Computed values

Task: estimate the PBEsol, harmonic, on the crystal relaxed again in that result for olivine LiNiPO4.
Answer: highest Γ-point phonon frequency including LO-TO splitting 1121 cm-1

Task: estimate the vdW-DF3-opt2 result for Cs3Nb2AsSe11 (Cc, monoclinic).
Answer: mean atomic volume 30.7 A^3/atom
As measured, Cs3Nb2AsSe11 (Cc) has a volume of 31.08 Å³/atom (diffraction).